Computed values

When monoclinic Li2CdGeO4 (space group C2/m) is calculated with PBEsol, the ΔEf is -1.71 eV/atom.
When hexagonal Li8IrO6 (space group P6_3cm) is calculated with MACE-MPA-0 (machine-learned potential), the average volume per atom is 10.0 A^3/atom.
When monoclinic K2TaNbO6 (space group Pm) is calculated with PBEsol (remark: doubtful), the hole effective mass (harmonic mean over directions) is 1.492 mₑ.
We ran LDA (VWN) on Heusler MnPd2Sb (space group Fm-3m) (+0.8% uniaxial strain along [001]) and found that its DOS near EF (about ±0.2 eV) is 0.455 states/eV per atom, its average vF is 5.186 10⁵ m/s, its near-EF spin polarization is -17.08 % and its maximum local spin moment is 3.886 Bohr magnetons. In the lab, unstrained MnPd2Sb (Fm-3m) shows an ordered moment of 4.4 μB (for Mn, magnetic and neutron diffraction study).
When α-MgH2 (space group P4_2/mnm) (at 4 GPa) is calculated with vdW-DF-C09, the average volume per atom is 9.5 A^3/atom. When MgH2 (P42/mnm) at ambient pressure is measured, the volume is 10.27 Å³/atom (diffraction).
We ran r2SCAN on orthorhombic SrPbZr2O6 (space group Pmm2) (remark: doubtful) and found that its hole effective mass (harmonic mean over directions) is 1.900 mₑ.
We ran PBEsol on Ag2Se (space group Pn-3m) and found that its average volume per atom is 30.2 A^3/atom. Experiment gives Ag2Se (P212121) a volume of 19.80 Å³/atom (diffraction).
When MnSnSe3 (space group R3) (+2% uniaxial strain along [0001], other dimensions held) is calculated with HSE06, the calculated bandgap energy is 0.00 eV.
We ran SevenNet-l3i5 (machine-learned potential) on orthorhombic Pb2ZrSnO6 (space group Amm2) and found that its average volume per atom is 14.7 A^3/atom.
We ran SevenNet-l3i5 (machine-learned potential) on tetragonal HgBa2MnO4 (space group P4/mmm) and found that its C44 is 10.98 GPa, its Poisson's ratio νH in the Hill approximation is 0.215, its aggregate compressional wave velocity VP is 2.995 km s⁻¹, its polycrystalline shear wave velocity is 1.804 km s⁻¹ and its Debye characteristic temperature from elastic data is 224.2 K.
When trigonal IrCo2Ag (space group P3m1) is calculated with PBE, the mass per unit volume is 12.67 g/cm3, the average distance from each atom to its closest neighbor is 2.531 Å, the lattice parameter along the a axis is 2.688 Å, the c is 8.754 Å and the mean Ir-site bond distance (CN = 12) is 2.727 Å.
We ran vdW-DF-C09 on CuHV2O6 (space group R3) and found that its calculated bandgap energy is 0.49 eV.